Simulation summary

With DFT-r2SCAN, we obtain for Sc3TiN4 (Cmmm, #65) a K_0 of 234 GPa.

With r2SCAN+rVV10, we obtain for C15H13NO7S (P-1, #2) an electron mass 3° off the a-axis of 5.4 m0 and an electron effective mass at 17° from [1−1−1] of 50 m0.

With GW (G₀W₀@r2SCAN), we obtain for BaBOF3 (P2_1/c, #14) a calculated smallest direct gap of 11.25 eV, a quasiparticle renormalization factor Z at the VBM of 0.82, a quasiparticle weight at the conduction band minimum of 0.89, a calculated energy gap including spin-orbit interaction of 11.09 eV and a calculated direct gap E_g,dir with spin-orbit coupling included of 11.25 eV.

Calculations on SrWO4 (Cmc2_1, #36) with DFT-r2SCAN yield a ⟨V_Bader⟩(Sr) of 16.3 Å^3, a ⟨V_Bader⟩(W) of 8.8 Å^3 and a ⟨V_Bader⟩(O) of 13.9 Å^3.

Calculations on Rb2PbHg2Te4 (C2/m, #12) with r2SCAN+rVV10 yield an E(VB) − E(VB−1) of 0.41 eV.

Calculations on CsPm(SO4)2 (P-3) with DFT-r2SCAN yield an E(VB) − E(VB−1) of 0.00 eV.

With DFT-r2SCAN, we obtain for Cu4Au4Al3 (I4/mmm) a 3d-projected local density of states at the Fermi level per eV per copper atom of 0.080, a 5d-projected local density of states at the Fermi level per eV per gold atom of 0.063 and a 3p-projected local density of states at the Fermi level per eV per aluminum atom of 0.25.

Calculations on La4Mn3TiO12 (P-1, #2) with r2SCAN+U yield a magnetic moment per atom of 0.65 μB/atom.

Calculations on Y5Cu2Ag (I4/mcm, #140) with DFT-r2SCAN yield an interstitial electron count per f.u. of 0.12.

With DFT-r2SCAN, we obtain for BaV2O5(SeO3) (Pnma, #62) a calculated electronic band gap of 2.13 eV. Measurements on BaV2O5(SeO3) (Pnma) find a band gap of 2.13 eV (powder, UV-vis diffuse reflectance).

Calculations on Hf6Ni2N (C2/m) with DFT-r2SCAN yield a spectral reflectance R(λ) at 450 nm of 47 %, a spectral reflectance R(λ) at 550 nm of 51 %, a spectral reflectance R(λ) at 633 nm of 55 % and a spectral reflectance R(λ) at 650 nm of 55 %.

With DFT-r2SCAN, we obtain for La2Zn5In (Cmcm, #63) an interband contribution to ε_2 at 3 eV of 11 and an interband contribution to ε_2 at 5 eV of 8.0.